DFT results

Formula  Symmetry  System  Functional  Remark  Result  measured
SnGe6Si  I-4  +3% biaxial strain in the (001) plane, other dimensions held  SevenNet-0 (machine-learned potential)  without LO-TO splitting  highest zone-center phonon 284 cm⁻¹  -
Si5C3  R3m  +2% uniaxial strain along [0001]  LDA  -  calculated band gap 0.0 eV  -
BaInGa2Ge  Imm2, #44  -  PBEsol  -  longitudinal speed of sound in a polycrystal 3.601 km/s; transverse speed of sound in a polycrystal 1.960 km/s; elastic Debye temperature 225.9 K  -
CsCl-type BaTe  -  P = 6 GPa  PBEsol  -  volume 32 Å³ per atom  BaTe (Fm-3m) at ambient pressure: volume = 42.62 Å³/atom (diffraction)
LiSnNO  R3m  -  PBEsol  -  electron effective mass 0.17 electron masses  -
Mo  Im-3m, #229  (111) biaxial strain, ε_∥ = +1.6%, ε_⊥ = 0  revTPSS  -  resistivity times mean free path, ρλ (in the basal plane) 6.307 10⁻¹⁶ Ω m²; resistivity times mean free path, ρλ (along c) 6.369 10⁻¹⁶ Ω m²; energy relative to the unstrained cell 15.53 meV/atom; mean in-plane stress, positive in tension 9.557 GPa  -
CsAlSi  P-6m2, #187  with the lattice vectors of RbAlSi  WC  doubtful: the gap is so narrow that the bands may be crossed or inverted  calculated band gap 0.1 eV  -
In2Al3P5  I-4m2  -  PBE0  -  bulk modulus 83 GPa  -
YGe3  Cmcm, #63  uniaxial strain ∥ [010]: +2%, transverse dimensions constant  CHGNet 0.3.0 (machine-learned potential)  -  energy relative to the unstrained cell 2.057 meV/atom; uniaxial stress, positive in tension 1.451 GPa  -
LaScCu2O2Te2  P4mm, #99  -  PBEsol  -  electron effective mass 0.88 electron masses  -
LuScSe2  P4/mmm, #123  -  r2SCAN  -  density of states within about 0.2 eV of the Fermi level 0.540 states/eV per atom; mean Fermi velocity 6.975 10⁵ m/s; Drude plasma energy (mean over directions) 6.272 eV; Drude plasma energy (in the basal plane) 6.286 eV; Drude plasma energy (along c) 6.243 eV; resistivity times mean free path, ρλ (mean over directions) 9.753 10⁻¹⁶ Ω m²  -
rock-salt CdO  -  -  r2SCAN  -  energy relative to the zinc blende structure -94.02 meV/atom  -